| Formula | Symmetry | System | expt. | Functional | Remark | Result |
|---|---|---|---|---|---|---|
| 1T-HfSe2 | P-3m1 | +1.5% uniaxial strain along [0001] | unstrained HfSe2 (1T, P-3m1): smallest direct gap 2.02 eV (reflectivity) | rev-vdW-DF2 | - | calculated smallest direct gap 1.389 eV |
| Li3VO4 | I4/mmm | on the lattice of Li3NbO4 | unstrained Li3VO4 (Pmn21): optical gap 3.87 eV (single crystal, UV-visible transmission edge) | M11 | - | calculated smallest direct gap 6.753 eV |
| RbLi2BrCl2 | Immm | +0.8% [010] uniaxial strain | - | r2SCAN | - | calculated smallest direct gap 5.620 eV |
| InAlPSb | P3m1 | - | - | GW (G0W0@HSE06) | - | calculated smallest direct gap 0.951 eV |
| gamma-TeO2 | P212121 | +1% uniaxial strain along [001] | unstrained TeO2 (alpha-TeO2 (paratellurite), P41212): smallest direct gap 3.79 eV (powder, diffuse reflectance spectroscopy) | r2SCAN | - | calculated smallest direct gap 3.656 eV |
| C6H5ClN2 | P-1 | external pressure of 2 GPa | - | HSE06+D3(BJ) | - | calculated smallest direct gap 3.610 eV |
| Zn5Se4Te | R3m | - | - | MN12-SX | - | calculated smallest direct gap 1.395 eV |
| methane | I-43m | external pressure of 1 GPa | - | r2SCAN+D3(BJ) | - | calculated smallest direct gap 8.697 eV |
| LiAgWO4 | I-4 | - | - | mBEEF | - | calculated smallest direct gap 3.812 eV |
| In8Al2P8BiSb | Pm | (010) plane strained biaxially by -1% | - | HSE12s | - | calculated smallest direct gap 0.594 eV |
| α-carbon monoxide | - | - | - | r2SCAN+rVV10 | - | calculated smallest direct gap 6.309 eV |
| Au2AlBSe4 | I-4 | - | - | r2SCAN0 | - | calculated smallest direct gap 2.269 eV |
| lanthanum disilicate | C2/m | external pressure of 10 GPa | - | evGW0@r2SCAN | - | calculated smallest direct gap 7.436 eV; 50th-percentile optical transition energy 13.60 eV |
| Zn2SSe | Cm | - | - | rev-vdW-DF2 | - | calculated smallest direct gap 1.488 eV |
| SiC2N4 | Pn-3m | (111) plane strained biaxially by +3.6% | - | evGW@r2SCAN | doubtful: the step to a band edge, which was taken from another method's bands, may not hold here | calculated smallest direct gap 7.290 eV |
| MgMoN2 | P63/mmc | (0001) plane strained biaxially by +3% | - | PBE0@PBE | - | calculated smallest direct gap 2.824 eV |
| BiSbSe3 | Cc | - | - | PBEsol | - | calculated smallest direct gap 0.602 eV |
| In2PbZnCl6 | R-3 | keeping the In2PbMnCl6 lattice | - | HSE06 | - | calculated smallest direct gap 3.479 eV |
| Sc4In3N7 | I4/mmm | external pressure of 12 GPa | - | WC | - | calculated smallest direct gap 0.450 eV |
| GeBr4 | I-42m | at 3 GPa | - | r2SCAN+D3(BJ)-ATM | - | calculated smallest direct gap 3.093 eV |
| In3GaSbAs3 | R3m | external pressure of 4 GPa | - | SCAN+rVV10 | doubtful: the gap is so narrow that the bands may be crossed or inverted | calculated smallest direct gap 0.107 eV |
| Hf2Sn3S2Se8 | P3m1 | +3% biaxial strain in the (0001) plane | - | rev-vdW-DF2 | - | calculated smallest direct gap 0.758 eV |
| BeZrIrAl | F-43m | - | - | r2SCAN | - | calculated smallest direct gap 1.330 eV |
| KBaGeO3F | P-6m2 | - | - | vdW-DF | - | calculated smallest direct gap 2.964 eV |